First-principles data

compound	symmetry	system	method	remark	result	observed
Ca6Al2C	C2/m	-	r2SCAN meta-GGA	-	electronic DOS in a window of about ±0.2 eV centered on the Fermi energy 1.093 states/eV per atom	-
TiSe2	P63mc	+1.6% biaxial strain in the (0001) plane, other dimensions held	r2SCAN meta-GGA	-	electronic DOS in a window of about ±0.2 eV centered on the Fermi energy 0.239 states/eV per atom	-
WV4Zr	F-43m	-	r2SCAN meta-GGA	-	electronic DOS in a window of about ±0.2 eV centered on the Fermi energy 1.477 states/eV per atom	-
Al4Ru3Fe	P4/mmm	on the lattice of FeNi3Al4	DFT-LDA	-	electronic DOS in a window of about ±0.2 eV centered on the Fermi energy 0.754 states/eV per atom; spin polarization around the Fermi energy -9.48 %; largest local spin magnetic moment μ_spin 0.355 μB	-
Mo4WNb	P3m1	-	optB86b-vdW	-	electronic DOS in a window of about ±0.2 eV centered on the Fermi energy 0.496 states/eV per atom	-
BiTe2	C2/m	-	PBEsol+D3	-	electronic DOS in a window of about ±0.2 eV centered on the Fermi energy 0.248 states/eV per atom	-
rocksalt GaTe	Fm-3m	+4.5% shear strain between [001] and [110]	DFT (PBEsol)	-	electronic DOS in a window of about ±0.2 eV centered on the Fermi energy 0.400 states/eV per atom; average Fermi velocity 11.31 10⁵ m/s; strain energy E_s 2.711 meV atom⁻¹; shearing stress 0.939 GPa	-
anti-rutile Ti2N	-	-1% biaxial strain in the (110) plane	r2SCAN-L	-	electronic DOS in a window of about ±0.2 eV centered on the Fermi energy 0.479 states/eV per atom; strain energy E_s 4.047 meV atom⁻¹; mean biaxial stress (tension positive) -5.036 GPa	-
Mo2RhAl	Pmmm	-	DFT-LDA	-	electronic DOS in a window of about ±0.2 eV centered on the Fermi energy 0.577 states/eV per atom; average Fermi velocity 4.194 10⁵ m/s	-
L21 AlFeCo2	-	-3.6% uniaxial strain along [001], other dimensions held	HSE06 hybrid DFT	-	electronic DOS in a window of about ±0.2 eV centered on the Fermi energy 0.176 states/eV per atom; spin polarization around the Fermi energy 59.24 %; largest local spin magnetic moment μ_spin 3.151 μB; strain energy E_s 12.89 meV atom⁻¹; longitudinal stress in uniaxial tension (+) or compression (−) -11.31 GPa	CoFe0.5Al0.5 (Pm-3m): ordered moment 2.68 μB (film, 10 nm, for Fe, 300 K, XMCD sum rules)
Hf2MoSiC4	P3m1	+1.5% uniaxial strain along [1-100]	AM05	-	electronic DOS in a window of about ±0.2 eV centered on the Fermi energy 0.288 states/eV per atom; longitudinal stress in uniaxial tension (+) or compression (−) 2.756 GPa	-
NiAs-type SnCu	P63/mmc	+2.4% biaxial strain in the (10-10) plane	TM	-	electronic DOS in a window of about ±0.2 eV centered on the Fermi energy 0.331 states/eV per atom; average Fermi velocity 11.30 10⁵ m/s; strain energy E_s 5.323 meV atom⁻¹; mean biaxial stress (tension positive) 3.044 GPa	-
In5N3P2	R-3m	-	rMS-RPBEl	-	electronic DOS in a window of about ±0.2 eV centered on the Fermi energy 0.227 states/eV per atom	-
InCuFeTi	F-43m	-	r2SCAN+SOC	not the ground state; doubtful	electronic DOS in a window of about ±0.2 eV centered on the Fermi energy 0.500 states/eV per atom; largest local spin magnetic moment μ_spin 2.448 μB; maximum on-site orbital magnetic moment (absolute value) 0.040 μB	-
MgTiZnGa	Pmmm	-	AM05	-	electronic DOS in a window of about ±0.2 eV centered on the Fermi energy 0.456 states/eV per atom; average Fermi velocity 4.337 10⁵ m/s	-
Ge4Sn	R3m	-	rev-vdW-DF2	-	electronic DOS in a window of about ±0.2 eV centered on the Fermi energy 0.060 states/eV per atom	-
PdMn3C	Pm-3m	-	DFT-LDA	not the ground state	electronic DOS in a window of about ±0.2 eV centered on the Fermi energy 1.407 states/eV per atom; largest local spin magnetic moment μ_spin 0.000 μB; spin polarization around the Fermi energy -10.09 %	-
Bi2Cd2Mg	P-3m1	-	DFT (PBEsol)	-	electronic DOS in a window of about ±0.2 eV centered on the Fermi energy 0.289 states/eV per atom; arithmetic mean of the Voigt and Reuss shear moduli 6.43 GPa; modulus of elasticity (Hill average) 18.37 GPa; elastic tensor component C11 52.87 GPa; elastic tensor component C12 48.23 GPa; elastic tensor component C13 29.39 GPa	-
GaNiTa	P-62m	-	MS-B86bl	-	electronic DOS in a window of about ±0.2 eV centered on the Fermi energy 0.442 states/eV per atom	-
GaNb2C	R3m	-	rev-vdW-DF2	-	electronic DOS in a window of about ±0.2 eV centered on the Fermi energy 0.400 states/eV per atom; average Fermi velocity 4.680 10⁵ m/s	-
RuRh	Pm-3m	-	MS-PBEl	-	electronic DOS in a window of about ±0.2 eV centered on the Fermi energy 1.527 states/eV per atom; average Fermi velocity 3.794 10⁵ m/s; spin polarization around the Fermi energy -27.02 %; largest local spin magnetic moment μ_spin 0.660 μB	-
SnZnBaSi2	I-4m2	-	DFT-LDA	-	electronic DOS in a window of about ±0.2 eV centered on the Fermi energy 0.410 states/eV per atom	-
Sc2TeS	R3m	-	DFT-LDA	doubtful: the average over energy may be far from the value at the Fermi level itself, and can even change the other way	electronic DOS in a window of about ±0.2 eV centered on the Fermi energy 0.202 states/eV per atom	-
ZnRu3	Pmmm	-	DFT (PBEsol)	-	electronic DOS in a window of about ±0.2 eV centered on the Fermi energy 0.948 states/eV per atom; average Fermi velocity 4.053 10⁵ m/s; arithmetic mean of the Voigt and Reuss shear moduli 125.2 GPa; modulus of elasticity (Hill average) 326.3 GPa; orientationally averaged unscreened plasma frequency 6.281 eV; bulk resistivity × MFP, directional mean 6.274 10⁻¹⁶ Ω m²	-
PtIr3	R-3m	-	HSE03	-	electronic DOS in a window of about ±0.2 eV centered on the Fermi energy 0.819 states/eV per atom; average Fermi velocity 6.539 10⁵ m/s	-
BeLiSb	P4/nmm	-	DFT (PBEsol)	-	electronic DOS in a window of about ±0.2 eV centered on the Fermi energy 0.274 states/eV per atom	-
CoRuVSi3	R3m	-2% biaxial strain in the (0001) plane	r2SCAN+rVV10	-	electronic DOS in a window of about ±0.2 eV centered on the Fermi energy 0.508 states/eV per atom; strain energy E_s 11.56 meV atom⁻¹; mean biaxial stress (tension positive) -6.992 GPa	-
VO2	Pnnm	on the lattice of MnO2	r2SCAN meta-GGA	-	electronic DOS in a window of about ±0.2 eV centered on the Fermi energy 0.470 states/eV per atom; spin polarization around the Fermi energy 100 %; largest local spin magnetic moment μ_spin 0.921 μB	-
Pt3Ir	P4/mmm	-	HSE06 hybrid DFT	doubtful	electronic DOS in a window of about ±0.2 eV centered on the Fermi energy 0.874 states/eV per atom	-
PtCaN	P42/mmc	-	HSE06 hybrid DFT	-	electronic DOS in a window of about ±0.2 eV centered on the Fermi energy 0.247 states/eV per atom; arithmetic mean of the Voigt and Reuss shear moduli 48.13 GPa; modulus of elasticity (Hill average) 126.5 GPa; elastic tensor component C11 326.3 GPa; elastic tensor component C12 111.3 GPa; elastic tensor component C13 45.17 GPa	-
VMo2Si6	C222	-	DFT-LDA	-	electronic DOS in a window of about ±0.2 eV centered on the Fermi energy 0.319 states/eV per atom	-
GaAu2Ti3	P4/mmm	-	r2SCAN+SOC	-	electronic DOS in a window of about ±0.2 eV centered on the Fermi energy 0.997 states/eV per atom	-